Calculated properties

zinc blende AlAs (F4̄3m, cubic) by PBE -> average volume per atom 23.5 Å^3/atom [experiment: volume = 22.67 Å³/atom (diffraction)]